Simulation summary

Q: What does PBEsol+D3(BJ) give for a 2D sheet of Ge1 S1 Se1 (P3m1, no. 156) (2-layer slab) (remark: doubtful)?
A: The workfunction is 5.42 eV.

Q: What does DFT-LDA give for a sheet of TiSnS2Se2 (Pm) (3 layers) (remark: doubtful)?
A: The workfunction is 6.19 eV.

Task: estimate the DFT (PBE) result for the (101) surface of φ-AgIn2 (I4/mcm) (8.9 Å film).
Answer: workfunction 3.92 eV

Task: estimate the DFT (PBE) result for a 2D sheet of Fe2 S1 Se1 (remark: doubtful).
Answer: workfunction 4.82 eV

Q: What does DFT (PBE) give for the L12 Fe3Ga (111) surface (6.2-Å-thick slab)?
A: The workfunction is 4.61 eV.

Task: estimate the DFT (PBE) result for the (110) surface of TiNbSi4 (F222) (8.3 Å film).
Answer: workfunction 4.19 eV

Task: estimate the DFT (PBE) result for the Al1 Zr2 (101) surface (I4/mcm, no. 140) (16.9-Å-thick slab).
Answer: workfunction 3.64 eV

Q: What does DFT (PBEsol) give for the Hg2 K1 (100) surface (Imma, no. 74) (5.1-Å-thick slab)?
A: The workfunction is 2.93 eV.

Task: estimate the DFT (PBEsol) result for the (111) surface of Pd (Fm-3m) (9.0 Å film).
Answer: workfunction 5.39 eV
Experiment gives it a work function of 5.67 eV ((111) face, from a review of measurements).

Task: estimate the DFT-LDA result for the fluorite-type Al2Cu (111) surface (Fm-3m, no. 225) (13.2-Å-thick slab).
Answer: workfunction 4.37 eV

Task: estimate the r2SCAN meta-GGA result for a (110)-oriented film of Ag1 Li1 (around 11 angstroms thick, outermost lithium swapped out for yttrium).
Answer: workfunction 3.01 eV

Q: What does DFT (PBE) give for the Ge1 Ni1 Pd1 (001) surface (P4/nmm, no. 129) (18.9-Å-thick slab)?
A: The workfunction is 4.31 eV.

Q: What does DFT (PBE) give for the C1 Mo1 Ti1 (100) surface (I-4m2, no. 119) (8.5-Å-thick slab)?
A: The workfunction is 3.99 eV.

Q: What does DFT (PBEsol) give for the (11-20) surface of WC-type TaC (P-6m2) (9.1 Å film)?
A: The workfunction is 4.17 eV.
Experimentally, TaC (Fm-3m) has a work function of 3.8 eV.

Q: What does PBE+D3(BJ) give for a sheet of TaS2 (R-3m) (4 layers)?
A: The workfunction is 5.07 eV.
When TaS2 (P63/mmc) is measured, the work function is 5.6 eV.

Task: estimate the DFT (PBE) result for a (110) film of RuAl (about 11 Å thick, with Ti for the outermost Al).
Answer: workfunction 4.70 eV

Task: estimate the MS2 result for a (100) film of TaGa2Al (about 8 Å thick).
Answer: workfunction 4.49 eV

Task: estimate the PW91 result for a (100)-oriented film of Al1 Sb1 (around 14 angstroms thick, outermost antimony swapped out for arsenic).
Answer: workfunction 4.29 eV

Q: What does vdW-DF-cx give for the Pt1 Ru1 (11-20) surface (P-6m2, no. 187) (9.6-Å-thick slab)?
A: The workfunction is 5.09 eV.

Q: What does DFT-LDA give for a 2D sheet of Bi2 Ge1 Se4 (R3m, no. 160) (2-layer slab) (remark: doubtful)?
A: The workfunction is 6.05 eV.

Task: estimate the r2SCAN meta-GGA result for the Hf4 N5 Ti1 (110) surface (I4/mmm, no. 139) (8.9-Å-thick slab).
Answer: workfunction 2.04 eV

Q: What does AM05 give for the Al1 Ge2 Sn1 Y2 (100) surface (C2/m, no. 12) (5.2-Å-thick slab)?
A: The workfunction is 2.70 eV.

Q: What does DFT (PBEsol) give for the (10-10) surface of Ta2NbC3 (P-3m1) (5.4 Å film)?
A: The workfunction is 4.32 eV.

Q: What does DFT (PBE) give for the Cu6 P5 Sr2 (101) surface (I4/mmm, no. 139) (8.1-Å-thick slab)?
A: The workfunction is 4.16 eV.